Calculated properties

PBEsol+SOC run on Cr5Ir (space group P4/mmm) (remark: doubtful) finished: average DOS within approximately ±0.2 eV of the Fermi level = 0.955 states/eV per atom, largest atomic spin magnetic moment = 1.819 μ_B, maximum absolute site-resolved orbital moment m_orb = 0.100 μ_B
EAM (force field) run on α2-trititanium aluminide finished: volume per atom = 17.8 Å³ per atom; vs experimental value: volume 16.72 Å³/atom (300 K, diffraction)
DFT-HSE06 run on CaPt2GaSi (space group P4/nmm) finished: average DOS within approximately ±0.2 eV of the Fermi level = 0.425 states/eV per atom
DFT-PBEsol run on HfZrAg (space group P4/nmm) finished: bulk modulus B0 = 118 GPa